DFT results

| formula | space group | system | functional | remark | theoretical Eg [eV] | experiment |
|---|---|---|---|---|---|---|
| NiAs-type BaO | P63/mmc | - | an optimally tuned hybrid with spin-orbit coupling | - | 4.39 | BaO (cubic, Fm-3m): band gap = 3.8 eV (300 K) |
| PdLi2H3 | Cmcm, No. 63 | - | r2SCAN meta-GGA | - | 0.00 | - |
| RbSbBF7 | R3, No. 146 | - | HSE06 hybrid DFT | - | 7.21 | - |
| spinel zinc gallate | - | - | r2SCAN meta-GGA | - | 3.24 | - |
| PdNiAc2 | Pmma, No. 51 | - | r2SCAN meta-GGA | - | 0.00 | - |
| magnesium tetrafluoroborate | P1, No. 1 | - | HSE06 hybrid DFT | - | 10.70 | - |
| CdRb4P2 | R-3m, No. 166 | - | HSE06 hybrid DFT | - | 1.33 | - |
| Na5HP2O8 | Cm, No. 8 | - | r2SCAN meta-GGA | - | 4.49 | - |
| PdRb3F5 | P4/mbm, No. 127 | - | HSE06 hybrid DFT | - | 4.71 | - |
| GaZn2SbN4 | I-4, No. 82 | - | r2SCAN meta-GGA | - | 0.93 | - |
| Cr2Cs2O7 | C2/m, No. 12 | - | r2SCAN meta-GGA | - | 2.73 | - |
| PdSiSe | Pca21 | - | HSE06 hybrid DFT | - | 0.40 | - |
| diindium pentatelluride(I) | Cc, No. 9 | - | HSE06 hybrid DFT | - | 1.35 | - |
| ordered Mg0.2Cd0.8Se | I-4, No. 82 | - | HSE06 hybrid DFT | - | 1.94 | - |
| Bi3TeBr7 | P3m1 | - | HSE06+D3 | - | 2.71 | - |
| VO2F | P1 | - | HSE06 hybrid DFT | - | 3.18 | - |
| Ac2Se | P4/nmm, No. 129 | - | GGA-PBE | - | 0.00 | - |
| KCs3HBr5 | P63/m, No. 176 | - | HSE06 hybrid DFT | - | 5.70 | - |
| SnBi2Se4 | P3m1, No. 156 | - | r2SCAN+rVV10 | - | 0.05 | - |
| CsNaSe | P4/nmm | start: r²SCAN | GW (G0W0@r2SCAN) | - | 4.03 | - |
| MnCuKSe2 | I-4m2, No. 119 | - | HSE06 hybrid DFT | - | 2.56 | - |
| CuNbF6 | R-3 | - | HSE06 hybrid DFT | - | 1.93 | - |
| TlY(CO3)2 | R-3 | - | DD-r2SCANH with spin-orbit coupling | - | 7.29 | - |
| platinum disulfide | P63mc, No. 186 | - | HSE06 hybrid DFT | - | 1.56 | PtS2 (P-3m1): band gap = 0.95 eV (layer-type structure) |
| BiAgSCl2 | Cmcm, No. 63 | - | DD-r2SCANH with spin-orbit coupling | - | 1.85 | - |
| RaNaF3 | Pm-3m, No. 221 | - | r2SCAN+rVV10 | - | 7.22 | - |
| Cu2BaO2 | I41/amd, No. 141 | - | HSE06 hybrid DFT | - | 2.60 | - |
| NbTi6Zr | R3m, No. 160 | - | r2SCAN meta-GGA | - | 0.00 | - |
| Mg2SnCl6 | P-31m | - | HSE06 hybrid DFT | - | 4.12 | - |
| ThNBr | P4/nmm | - | DD-r2SCANH with spin-orbit coupling | - | 4.14 | - |
| neodymium nitride | Fm-3m, No. 225 | - | r2SCAN meta-GGA | 4f levels left out | 0.16 | - |
| scandium vanadate | P2/c, No. 13 | - | HSE06 hybrid DFT | - | 3.37 | ScVO4 (I41/amd): optical gap = 3.49 eV (77 K, lowest band of the luminescence excitation spectrum) |